Computed values

Compound  Space group  Case  measured  Theory  Result
Ga in Si(001) at −2.3% strain under Sb at Δμ = −0.02 eV  -  -  -  r2SCAN meta-GGA  specific surface energy 0.339 J/m²; clearing chemical potential -1.01 eV; distance in Δμ to the closest phase boundary 0.99 eV; E_seg -0.355 eV
C14 Laves phase ScTc₂  -  -  -  DFT (PBE)  net spin moment 0.00 μB/atom
TaWMo  Fmm2  (010)-oriented surface  -  r²SCAN+rVV10  specific surface energy 3.37 J/m²
KLaTe₂  R-3m  -  -  r²SCAN+rVV10  formation energy from the elements -1.75 eV per atom
rhombohedral calcium uranate  -  -  -  r2SCAN meta-GGA  average surface energy of the equilibrium crystal shape 0.75 J/m²; dominant facet family's share of the equilibrium crystal shape (ECS) area 97 %; flatness of the crystal's equilibrium form 1; elongation ratio of the Wulff shape 1.74; sphericity (Wulff construction) 0.78; formation energy of a 5 nm nanoparticle -3.387 eV per atom
Ba₃W₂O₉  P6₃/mmc  -  -  r2SCAN meta-GGA  density 7.39 g/cm³; energy relative to competing phases 2 meV atom⁻¹; cohesive energy of the solid 6.32 eV per atom
chalcopyrite copper gallium diselenide  -  -  volume = 21.76 Å³/atom (293 K, diffraction)  HSE06+D3  V/N 21.2 Å^3/atom
Ba₃La₄O₉  R3  element: O, temperature: 1200, vacancies: 2  -  PET-MAD, by classical dynamics  activation energy for O diffusion with 2% O vacancies from MD with a universal potential 1.29 eV
LiGaGe  P6₃mc  (10-11)-oriented surface  -  DFT (PBE)  specific surface energy 0.69 J/m²
ZnSe, doped with 10^17.7 cm⁻³ Li, grown at 850 °C with anion share 1  -  -  -  HSE (33% exact exchange) defect energies in mass action  log10 p (cm^-3) 17.44; decimal logarithm of the compensation charge density in cm⁻³ 16.58
MgCuGe  P4/nmm  (111)-oriented surface  -  DFT (PBE)  specific surface energy 0.86 J/m²
STF-type SiO2 at 325 K and 8 bar  -  Cl2 alone  -  Ours   (PBE-D4)  heat of adsorption Q_ads 37.0 kJ/mol; intracrystalline diffusion barrier 2.90 RT; log10 of the zero-pressure isotherm slope (Henry constant) in mmol/(g bar) 2.31
hexagonal gadolinium chloride  -  -  formation enthalpy = -1008 kJ/mol, or -2.6118 eV/atom (298 K)  r2SCAN meta-GGA  formation energy from the elements -2.60 eV per atom
InAs: the InAs(110) surface with 1 O and 2 S added, structure 5c41c2  -  -  -  Ours   (PBEsol)  energy relative to the initial configuration 0.19 eV
monoclinic zinc molybdate  -  -  -  r2SCAN meta-GGA  net spin moment 0.00 μB/atom
ReRh₂Pt  Pmma  -  -  r2SCAN meta-GGA  V/N 14.3 Å^3/atom
TaWSi₄  P6₂22  spin-unpolarized  -  r2SCAN meta-GGA  V/N 13.8 Å^3/atom
WSe2, doped with 10^19 cm⁻³ Nb, grown at 1100 °C with anion share 0.75  -  -  -  Ours   (r²SCAN)  log10 p (cm^-3) 18.62; log10 of the solubility limit in cm⁻³ 21.08; thermodynamic supersaturation -1.11 eV
rock-salt protactinium monocarbide  -  -  -  r²SCAN+rVV10  theoretical electronic band gap 0.00 eV
Li₅Si₂BO₈  Pc  neutral vacancy on the Si sublattice  -  r2SCAN meta-GGA  change in total supercell magnetisation on introducing a vacancy 0.00 μB
TlF (thallium fluoride)  P4/nmm  -  -  HSE06 hybrid DFT  theoretical electronic band gap 3.61 eV
RhPtGe  Pnma  -  -  r2SCAN meta-GGA  formation energy from the elements -0.51 eV per atom
RbScTe₂  R-3m  start: r²SCAN  -  G₀W₀@r²SCAN  lowest direct QP gap from one-shot GW starting from r2SCAN 2.78 eV; smallest vertical gap minus band gap by single-shot GW on r2SCAN orbitals 0.62 eV
Ca₂AsBr  I4₁/amd  -  -  r2SCAN meta-GGA  net spin moment 0.00 μB/atom